DFT results

Compound  Symmetry  System  Method  Calculated band gap [eV]  experiment
TiCo2Si  Fm-3m  -  MS2  0.00  -
TiAu4Al  Cmmm, No. 65  -  r2SCAN+SOC  0.00  -
Mg3HgSe4  R-3m  -  GW (G₀W₀@r2SCAN)  1.03  -
LaCuSnS3  P2_1/m, No. 11  -2% biaxial strain in the (001) plane  HSE06  1.91  -
In3Al2P4Sb  Imm2  +1.6% uniaxial strain along [100]  HSE06  1.31  -
HfTa2W3  P-3m1, No. 164  on the lattice of TiTa2W3  SCAN+rVV10  0.00  -
In2C3N6  C2/m  on the lattice of Y2C3N6  GW (G₀W₀@r2SCAN)  1.59  -
Ga5C3N  P6_3mc, No. 186  on the lattice of Al5C3N  HSE06  1.50  -
LiLaSTe  P3m1, No. 156  -  HISS  3.15  -
Na2CdPbO4  I-42m, No. 121  -  HSE06  2.29  -
RhPTe  P2_13, No. 198  -  r2SCAN  0.89  -
AlBAs2  P-4m2, No. 115  -0.8% uniaxial strain along [001]  HSE06  1.39  -
Ni5AlAs  P4/mmm  -  optB86b-vdW  0.00  -
In2Ga3P5  I-4m2, No. 119  on the lattice of In2Ga3As5  r2SCAN+SOC  0.76  Ga0.6In0.4P (alloy, F-43m): optical gap = 1.85 eV (continuous film 3-3.5 nm thick on GaP(111), made by In ion implantation and annealing, optical absorption edge extrapolation)
Ti6Al3CN2  C2/m, No. 12  -  AM05  0.00  -
Nb3Sb  Pm-3n  +2.4% biaxial strain in the (110) plane  vdW-DF3-opt2  0.00  unstrained Nb3Sb (A15, Pm-3n): band gap = 0 eV (a metal, no gap)
Ga2SeS  P3m1, No. 156  -  HSE06+D3  2.32  -
V4Nb  R-3m, No. 166  at 12 GPa  LDA  0.00  -
double perovskite Ba2ScTaO6  -  -  evGW@r2SCAN  5.68  band gap = 4.66 eV (powder, diffuse reflectance)
Nb3Mo  P4/mmm, No. 123  -  vdW-DF3-opt1  0.00  -
Cd4S3Te  P3m1, No. 156  -  B3PW91  1.06  -
TiRhAg2  I4/mmm, No. 139  -  OFR2  0.00  -
CaB2GeO6  R-3  -  HSE06  6.72  -
Mg2SSe  R-3m, No. 166  +1% biaxial strain in the (0001) plane  RS-DDH  3.13  -